{"formula": "LaAl₁₁", "sg": "I4₁/amd, #141", "xc": "r2SCAN meta-GGA", "magnetic moment [μB per atom]": 0.00}
{"formula": "Ag₄SiSe₄", "sg": "I4̄, #82", "xc": "r2SCAN meta-GGA", "formation energy [eV per atom]": -0.28}
{"formula": "Li3Rh2Bi2", "sg": "R3m", "case": "(01-15) surface", "xc": "r2SCAN meta-GGA", "surface energy [J/m²]": 0.77}
{"formula": "Y₂AgSe", "sg": "Cmcm, #63", "case": "(010) surface", "xc": "r2SCAN meta-GGA", "work function [eV]": 3.00}
{"formula": "La₁₈Mn₈ZnSb₃₆", "sg": "C2, #5", "xc": "r2SCAN meta-GGA", "remark": "the magnetic order is undecided", "magnetic moment [μB per atom]": 0.58}
{"formula": "Ti₂VO₄", "sg": "C2/c, #15", "xc": "r2SCAN+U", "density [g/cm³]": 4.44, "energy above competing phases [meV/atom]": 54}
{"formula": "Cu₂BeSiTe₄", "sg": "I4̄2m, #121", "xc": "derived from HSE06, and from the study of doping limits (r2SCAN+rVV10, against HSE06's band edges)", "span between the two doping limits [eV]": 0.35}
{"formula": "Ca₃Cu₂Pb₂P₄", "sg": "P3̄m1, #164", "xc": "vdW-DF3-opt2", "magnetic moment [μB per atom]": 0.00}
{"formula": "ScIn3N4", "sg": "Cm", "xc": "r2SCAN+rVV10", "formation energy [eV per atom]": -0.59}
{"formula": "MgIr₂Si", "sg": "P4/mmm, #123", "xc": "r2SCAN meta-GGA", "density [g/cm³]": 12.97, "energy above competing phases [meV/atom]": 24, "cohesive energy [eV/atom]": 5.79, "states at Fermi level [per eV per atom]": 0.34}
{"formula": "Ca₂V₂O₇", "sg": "C2/m, #12", "xc": "HSE06 hybrid DFT", "calculated band gap [eV]": 4.78, "lab value": "Ca2V2O7 (P-1): band gap = 2.67 eV (powder, UV-visible absorption edge)"}
{"formula": "FePt₁₅Se₁₆", "sg": "Fmm2, #42", "xc": "r2SCAN meta-GGA", "density [g/cm³]": 10.21, "cohesive energy [eV/atom]": 4.43}
{"formula": "AlZr₆N₃", "sg": "P2₁/m, #11", "xc": "r2SCAN meta-GGA", "shear modulus [GPa]": 76, "Young's modulus [GPa]": 196}
{"formula": "Gd₁₅Cu₁₆SbO₄₈", "sg": "Cm, #8", "xc": "HSE06 hybrid DFT", "formation energy [eV per atom]": -1.91}
{"formula": "ordered Mg₀.₈Zn₀.₂O", "sg": "C2/m, #12", "xc": "HSE06+D3", "volume [Å³ per atom]": 9.1}
{"formula": "Lu3Ni6Si2", "sg": "Im-3m", "case": "(110) surface, no spin", "xc": "r2SCAN meta-GGA", "surface energy [J/m²]": 1.86}
{"formula": "MgAl₆O₁₀", "sg": "Cm, #8", "xc": "r2SCAN meta-GGA", "magnetic moment [μB per atom]": 0.00}
{"formula": "La₁₆RuO₁₆Se₃S₈", "sg": "Cm, #8", "xc": "r2SCAN meta-GGA", "remark": "the magnetic order is undecided", "magnetic moment [μB per atom]": 0.05}
{"formula": "RbRh₂Sb₂", "sg": "I4/mmm, #139", "xc": "r2SCAN+rVV10", "density [g/cm³]": 6.88, "energy above competing phases [meV/atom]": -32, "cohesive energy [eV/atom]": 4.15, "states at Fermi level [per eV per atom]": 0.32}
{"formula": "Ga₂Ti₂O₇", "sg": "P2/m, #10", "xc": "the study of doping limits (r2SCAN, against HSE06's band edges)", "p-type doping limit above the valence-band top [eV]": 2.09, "n-type doping limit below the conduction-band bottom [eV]": 0.30}
{"formula": "Zr2PdGa3", "sg": "Cm", "case": "(111) surface", "xc": "r2SCAN meta-GGA", "surface energy [J/m²]": 1.56}
{"formula": "Sr₂Pd₂In", "sg": "C2/c, #15", "xc": "r2SCAN meta-GGA", "calculated band gap [eV]": 0.00}
{"formula": "YMoC₂", "sg": "Pnma, #62", "case": "(101) surface", "xc": "DFT (PBEsol)", "work function [eV]": 2.54}
{"formula": "β-Zr", "sg": "Im-3m", "case": "(001) surface", "xc": "r2SCAN meta-GGA", "surface energy [J/m²]": 1.50, "lab value": "Zr (α (hcp), P63/mmc): mean surface energy = 1.9 J/m²"}
{"formula": "BaSrNiWO6", "sg": "F-43m", "xc": "r2SCAN+U (on a learned potential's structures, which DFT didn't relax again where its forces were small, with any size correction from that potential's own relaxations)", "remark": "here with no correction for the supercell's size", "migration barrier for interstitial Cu along the easiest path [eV]": 0.83}
{"formula": "BiTeO₄", "sg": "Cc, #9", "xc": "HSE06+D3", "magnetic moment [μB per atom]": 0.00}
{"formula": "CaNb₂O₄", "sg": "Pbcm, #57", "xc": "r2SCANh", "calculated least direct gap [eV]": 2.35, "calculated band gap with spin-orbit coupling [eV]": 2.06, "density [g/cm³]": 5.52, "energy above competing phases [meV/atom]": -82}
{"formula": "Ba₂CaP₂", "sg": "Ibam, #72", "xc": "r2SCAN+rVV10", "volume [Å³ per atom]": 33.1}
{"formula": "In₆Sn₇", "sg": "R3̄m, #166", "case": "(022̄1) surface", "xc": "RPBE", "work function [eV]": 3.86}
{"formula": "Sr2CuAl7", "sg": "P-4m2", "case": "interstitial F", "xc": "r2SCAN meta-GGA", "remark": "with the framework broken", "binding energy of one added F atom [eV]": 3.93}
{"formula": "Cr₃AlC₂", "sg": "P6₃/mmc, #194", "xc": "r2SCAN meta-GGA", "formation energy [eV per atom]": -0.06}
{"formula": "LaLuO3", "sg": "Pnma", "case": "(100) surface", "xc": "band alignment in G0W0 (on r2SCAN's bands)", "ionisation energy by G0W0 [eV]": 6.98, "electron affinity by G0W0 [eV]": -1.04, "margin for making hydrogen at pH 7 by G0W0 [eV]": 5.06, "margin for making oxygen at pH 7 by G0W0 [eV]": 1.72, "limiting margin for splitting neutral water by G0W0 at the most stable face [eV]": 1.72}